When a (101̄0)-oriented Sc₄Rh₂CuZn surface (#166) (5.3 Å thick film) is calculated with WC (remark: doubtful: it includes the strain energy of another functional's geometry), the surface energy per unit area is 1.80 J m-2.
We ran rev-vdW-DF2 on a neutral missing Mg atom (V_Mg) (site 3 of 3) in ordered Mg₀.₃₇₅Cd₀.₆₂₅Te (#6) (32-atom supercell) (remark: doubtful: the moment doesn't fit the electron count, so bands are partly filled on this k-mesh) and found that its M_tot per cell is 1.786 Bohr magnetons and its largest local spin magnetic moment μ_spin is 0.276 Bohr magnetons.
We ran PBEsol+DMFT on Ga substituting for Mn in In2MnZnF6 (Fm-3m) (1 in 4) and found that its largest persistent d-electron local moment in the paramagnet is 4.912 Bohr magnetons and its maximum instantaneous local moment of a d shell is 4.921 Bohr magnetons.
We ran PET-MAD-S 1.6 (machine-learned potential) on Pd₇CuP₂ (#139) and found that its VRH shear modulus G is 52.62 GPa, its polycrystalline Young's modulus (Hill) is 141.0 GPa, its second-order elastic constant C11 is 210.0 GPa, its second-order elastic constant C12 is 115.5 GPa, its second-order elastic constant C13 is 113.8 GPa and its second-order elastic constant C33 is 214.8 GPa.
We ran r²SCAN+rVV10 on Ba₂CaPbTi₄O₁₂ (#42) and found that its E_form is -3.25 eV per atom.
When a (100)-oriented CeCoGe₃ surface (#107) (4.3 Å thick film) is calculated with HSE06, the DOS near E_F (about ±0.2 eV) is 0.610 states/eV per atom.
When Ta (P-421m) is measured, the volume is 18.44 Å³/atom (295 K, diffraction). When tantalum (Ta) (#223) is calculated with EAM (force field), the cell volume per atom is 18.5 Å^3/atom.
When Ca₄Bi₄O₈IBr₃ (#8) is calculated with PBEsol, the directionally averaged hole effective mass (harmonic mean) is 1.785 m_e and the CaBiO₂I–CaBiO₂Br mixing energy (Cmcm endmembers as reference) is 2.913 meV atom⁻¹.
When the (110) surface of MgHfPtPd (F-43m) (6.8 Å film) is calculated with HSE06, the computed VBM–CBM gap is 0.00 eV.
When Rh4Zn3Sb (I4/mmm) is calculated with PET-OMAD-S (machine-learned potential), the lowest Γ-point phonon frequency excluding acoustic modes (imaginary reported as negative) is 117.9 1/cm.
When a Ga atom occupying an Al lattice site (Ga_Al) (5-fold site) in Ti₂CoCu₃Al₂ (#6) (on 1 of 8 sublattice sites) is calculated with rev-vdW-DF2, the DOS near E_F (about ±0.4 eV) is 0.697 states/eV per atom.
In experiments on USeO5 (P21/m), a = 5.408, b = 9.278, c = 4.255 Å (diffraction, on the paper's own axes). We ran r²SCAN+D3(BJ) on USeO₅ (#11) and found that its a-axis lattice constant is 4.239 Å, its b is 9.319 Å, its cell length c is 5.352 Å, its density is 6.254 g/cm^3, its nearest-neighbor distance averaged over all atoms is 1.738 Å and its angle between the a and c axes of the conventional cell is 94.41 deg.